DFT results

DFT (r2SCAN) gives alpha-PbO2-type silicon dioxide an E_form of -2.82 eV per atom. As measured, SiO2 (α) has a formation enthalpy of -910.7 kJ/mol (single crystal, 298.15 K, calorimetry).
PET-OMAD-S (machine-learned potential) predicts that monoclinic GaAl2As2Sb (space group Cm, No. 8) has a GH of 34.34 GPa, a Young's modulus (Voigt–Reuss–Hill average) of 86.35 GPa, a VRH Poisson's ratio of 0.258, a theoretical Vickers hardness (Hv, empirical model) of 5.185 GPa, a polycrystalline longitudinal elastic wave velocity vl of 4.877 km/s and a S-wave velocity of the polycrystalline material of 2.787 km/s.
DFT (LDA) predicts that the neutral aluminum vacancy in cubic ordered Al0.75Ga0.25N (space group Pm-3m, No. 221) (32-atom cell, from the pure elements) (remark: doubtful: it includes the strain energy of another functional's geometry) has a formation enthalpy of 7.86 eV.
DFT-PBE predicts that LaMg2Al3 (space group P6/mmm) has an average DOS within approximately ±0.4 eV of the Fermi level of 0.448 states/eV per atom.
DFT (r2SCAN) predicts that Al substituting for In (next to 8 In, 2 Sr and 2 Zr) in SrZrIn6 (space group P4/mmm) (4.17% Al) has an average DOS within approximately ±0.4 eV of the Fermi level of 0.445 states/eV per atom.
PET-MAD-S 1.6 (machine-learned potential) predicts that a (100)-oriented surface of PbFCl-type SrFBr (4.2 Å film) has a γ_surf of 0.29 J/m2.
HSE06@PBE gives a freestanding sheet of trigonal MoSeTe (space group P-3m1, No. 164) (1 layer) (remark: doubtful) an electron affinity of 3.76 eV.
DFT (r2SCAN) predicts that the (100) surface of Co2NiSi6 (space group I4/mmm) (3.8 Å film) has an average DOS within approximately ±0.2 eV of the Fermi level of 0.431 states/eV per atom.
DFT-PBE gives rhombohedral ordered Cd0.75Zn0.25Te0.75Se0.25 (space group R3m, No. 160) a me* of 0.05 m_e.
DFT-PBE predicts that a (010)-oriented surface of orthorhombic TaNb2CN2 (space group Imm2, No. 44) (8.8 Å film) has a γ_surf of 1.36 J/m2.
PET-MAD-S 1.6 (machine-learned potential) predicts that a (100)-oriented surface of orthorhombic gallium sesquisulfide (space group Imm2, No. 44) (12.6 Å film) has a γ_surf of 0.45 J/m2.
PET-OMat-S (machine-learned potential) gives In2GaAlAs4 (space group Pmm2) an E_form of -0.30 eV per atom.
hybrid DFT (HSE06) gives a (11-20)-oriented surface of rhombohedral silver bismuth disulfide (space group R-3m, No. 166) (4.1 Å film) an ionization energy of 5.85 eV.
DFT (LDA) gives a freestanding sheet of ordered AlTa0.5Nb0.5Te4 an average DOS within approximately ±0.4 eV of the Fermi level of 0.398 states/eV per atom.
DFT (r2SCAN) gives the neutral phosphorus vacancy in orthorhombic In3PAsSb (space group Imm2, No. 44) (30-atom cell) an average outward relaxation of the first-neighbor shell around the defect of -0.278 Å and a maximum host-atom displacement of 0.534 Å.
DFT (r2SCAN) gives Sn3Ge (space group P-4m2) an average DOS within approximately ±0.4 eV of the Fermi level of 0.072 states/eV per atom and a mixing enthalpy (reference states: Ge and Sn, both in space group Fd-3m) of 40.44 meV per atom.
DFT-PBE gives the neutral platinum vacancy (site 1 of 3) in trigonal IrPt3Al6 (space group P3m1, No. 156) (30-atom cell, from the pure elements) (remark: doubtful: it includes the strain energy of another functional's geometry) a formation enthalpy of 2.86 eV.
vdW-DF-cx gives a (11-20)-oriented surface of rhombohedral PbSnSSe (space group R3m, No. 160) (4.2 Å film) (remark: doubtful: it includes the strain energy of another functional's geometry) a γ_surf of 0.36 J/m2.
DFT (r2SCAN) gives tin incorporated on the antimony sublattice (site 4 of 4) in monoclinic ordered Ga0.125Al0.875As0.5Sb0.5 (space group Cm, No. 8) (25% Sn) a cell parameter a of 27.82 Å, a lattice parameter b of 4.135 Å, a lattice constant c of 7.284 Å, an average of the 4 shortest interatomic distances from the doping site of 2.669 Å and an atomic volume change ΔΩ/Ω0 of 0.116 %.
LAK gives B1 strontium sulphide an atomic volume of 28.0 A^3/atom. When it is measured, the volume is 27.14 Å³/atom (diffraction).
DFT-PBE gives boron incorporated on the carbon sublattice (site 2 of 5) in trigonal GeSi5C5Sn (space group P3m1, No. 156) (5% B) an average DOS within approximately ±0.4 eV of the Fermi level of 0.126 states/eV per atom.
DFT (LDA) gives AlN (space group F-43m) a computed bandgap of 3.22 eV. In the lab, it shows a band gap of 5.4 eV (zincblende, 0 K).
DFT-PBEsol predicts that a (10-10)-oriented surface of hexagonal magnesium sulphide (space group P6_3mc, No. 186) (10.4 Å film) has an average nearest-neighbor distance ⟨dNN⟩ of 2.379 Å, a z_max − z_min of the slab's atomic positions of 9.780 Å and a shortest interatomic distance d_min of 2.294 Å.
hybrid DFT (HSE06) gives TaNbSe8I (space group I422) (remark: doubtful: it includes the strain energy of another functional's geometry) an excess enthalpy over a mechanical mixture of I422 Ta2Se8I and I422 Nb2Se8I of 0.174 meV per atom.